* V in Im-3m, at 3 GPa: WC volume per atom 12.8 Å3/atom [expt.: V (Im-3m) at ambient pressure: volume 13.82 Å³/atom (diffraction)]
* Nb7MoN8 in Pmm2, +1.6% biaxial strain in the (010) plane: GGA-PBE volume per atom 10.9 Å3/atom
* YTiO3 in Pm-3m: PBE+U volume per atom 11.8 Å3/atom [expt.: YTiO3 (Pnma): volume 11.47 Å³/atom (127 K, diffraction)]
* orthorhombic Fe$_3$Co$_2$ in Fmmm: GGA-PBEsol volume per atom 10.9 Å3/atom
* GeTiO4 in Cmmm: rigid-ion Morse (force field) volume per atom 9.9 Å3/atom
* tetragonal Sr2RuSnO6 in P4/mmm: GGA-PBE volume per atom 13.4 Å3/atom
* tetragonal Hf$_3$VO$_8$ in P-4m2: PET-OMat-S (machine-learned potential) volume per atom 10.9 Å3/atom
* rhombohedral Li$_2$NbBiO$_6$ in R-3: GGA-PBEsol volume per atom 11.2 Å3/atom
* tetragonal Y$_2$VPO$_8$ in I-4m2, -3% biaxial strain in the (001) plane: GGA-PBEsol volume per atom 12.0 Å3/atom
* B1 zirconium nitride, +3% biaxial strain in the (110) plane: r²SCAN volume per atom 12.5 Å3/atom [expt.: unstrained ZrN (Fm-3m): volume 11.99 Å³/atom (diffraction)]
* hexagonal Cu$_3$S$_2$Se in P-6m2, +2.4% uniaxial strain along [0001]: LDA volume per atom 17.3 Å3/atom
* rock-salt InSb in Fm-3m: r²SCAN volume per atom 28.2 Å3/atom [expt.: InSb (F-43m): volume 33.98 Å³/atom (diffraction)]